Calculated properties

compound & symmetry & system & theory & remark & result & measured \\
\hline
HfNAt & Pmmn, orthorhombic & free-standing 2D crystal, N = 2 layers & sX-LDA & - & calculated E_gap 1.56 eV & - \\
CaPtGe & P-62m & - & GGA-PBEsol & without LO-TO splitting & highest Γ-point phonon frequency 255 1/cm & - \\
V2Ti2HfN5(110) slab & I4/mmm, tetragonal & film thickness 4.2 Å & HSE & - & electronic DOS in a window of about ±0.2 eV centered on the Fermi energy 0.256 states/eV per atom & - \\
Ru3P2 & P-3m1, trigonal & - & r²SCAN & - & a-axis lattice constant 3.791 Å; lattice parameter c 5.528 Å & - \\
AlInMg & P4/nmm, tetragonal & neutral In-site vacancy, 54-atom supercell, referenced to the pure elements & SevenNet-l3i5 (machine-learned potential) & - & defect formation enthalpy ΔH_f 0.22 eV & - \\
Ni2Co3V & C2/m, monoclinic & - & GGA-PBEsol & doubtful & V/N 10.5 Å3/atom & - \\
SnPd2Y(10-10) slab & P63/mmc, hexagonal & film thickness 11.8 Å & HISS & - & calculated E_gap 0.00 eV & bulk SnPd2Y (Fm-3m): band gap 0 eV (a metal, no gap) \\
ZrHfS2Te2 & P2/m, monoclinic & free-standing 2D crystal, 1 monolayer & r2SCAN+D3(BJ) & - & formation enthalpy -1.34 eV atom⁻¹ & - \\